{"formula": "tetragonal BeTeO₄", "sg": "I-4, no. 82", "xc": "LAK", "remark": "doubtful", "hole mass (harmonic mean over directions) [m_e]": 2.430}
{"formula": "PbGeO2", "sg": "Cm", "case": "at 2 GPa", "xc": "rev-vdW-DF2", "remark": "doubtful", "hole mass (harmonic mean over directions) [m_e]": 2.646}
{"formula": "monoclinic ordered Hf₀.₂₅Ti₀.₇₅O₂", "sg": "Cm, no. 8", "case": "-2.25% biaxial strain in the (001) plane", "xc": "GFN1-xTB (tight binding)", "remark": "doubtful", "hole mass (harmonic mean over directions) [m_e]": 3.052}
{"formula": "defect chalcopyrite HgGa₂Se₄", "sg": "I-4, no. 82", "case": "-3% biaxial strain in the (110) plane", "xc": "PBEsol", "hole mass (harmonic mean over directions) [m_e]": 0.192, "energy relative to the unstrained cell [meV/atom]": 11.47, "mean in-plane stress, positive in tension [GPa]": -2.341}
{"formula": "cubic SrO", "sg": "Fm-3m, no. 225", "case": "on the lattice of BaO", "xc": "PBE", "hole mass (harmonic mean over directions) [m_e]": 0.879, "shear modulus (Hill average) [GPa]": 21.30, "Young's modulus (Hill average) [GPa]": 49.89, "elastic constant C11 [GPa]": 32.07, "elastic constant C12 [GPa]": 21.88, "experiment": "unstrained SrO (cubic, Fm-3m): shear modulus 59 GPa (293 K, polycrystal average from single-crystal data), Young's modulus 143 GPa (293 K, polycrystal average from single-crystal data)"}
{"formula": "Pb8SSe7", "sg": "Pmmm", "xc": "r²SCAN+rVV10", "remark": "doubtful", "hole mass (harmonic mean over directions) [m_e]": 0.124}
{"formula": "3R-WS₂", "sg": "R3m, no. 160", "case": "-3.6% biaxial strain in the (0001) plane, other dimensions held", "xc": "vdW-DF-C09", "hole mass (harmonic mean over directions) [m_e]": 0.731, "energy relative to the unstrained cell [meV/atom]": 47.66, "mean in-plane stress, positive in tension [GPa]": -13.18, "experiment": "WS2 (single-layer 2H, P63/mmc): hole mass 0.45 m_e (monolayer, doped, 85 K, ARPES)"}
{"formula": "rhombohedral ordered In₀.₂Ga₀.₈P₀.₆As₀.₄", "sg": "R3m, no. 160", "case": "-1% biaxial strain in the (10-10) plane", "xc": "PBEsol", "hole mass (harmonic mean over directions) [m_e]": 0.156, "energy relative to the unstrained cell [meV/atom]": 2.311, "mean in-plane stress, positive in tension [GPa]": -1.579}
{"formula": "PbGeC2", "sg": "P-4m2", "xc": "PBE", "hole mass (harmonic mean over directions) [m_e]": 0.122}
{"formula": "wurtzite AlN", "sg": "P63mc", "case": "+2% uniaxial strain along [0001]", "xc": "PBE", "hole mass (harmonic mean over directions) [m_e]": 0.737, "energy relative to the unstrained cell [meV/atom]": 4.252, "uniaxial stress, positive in tension [GPa]": 6.561}
{"formula": "rhombohedral ordered Cs₀.₅Li₀.₅NbO₃", "sg": "R3, no. 146", "xc": "PBE", "remark": "doubtful", "hole mass (harmonic mean over directions) [m_e]": 3.024}
{"formula": "monoclinic HfSiO₄", "sg": "P2, no. 3", "case": "-2.25% uniaxial strain along [010]", "xc": "r2SCAN", "remark": "doubtful", "hole mass (harmonic mean over directions) [m_e]": 3.303}
{"formula": "tetragonal TlInTe₂", "sg": "I4/mcm, no. 140", "xc": "PBEsol", "hole mass (harmonic mean over directions) [m_e]": 0.421}
{"formula": "trigonal PbSi₅C₆", "sg": "P31m, no. 157", "xc": "PBEsol", "hole mass (harmonic mean over directions) [m_e]": 0.673}
{"formula": "monoclinic CdMnS₂", "sg": "Cm, no. 8", "case": "+2.4% uniaxial strain along [100], other dimensions held", "xc": "LDA", "remark": "doubtful", "hole mass (harmonic mean over directions) [m_e]": 0.780}
{"formula": "trigonal LaLuSc₂O₆", "sg": "P-3m1, no. 164", "xc": "AM05", "hole mass (harmonic mean over directions) [m_e]": 2.124}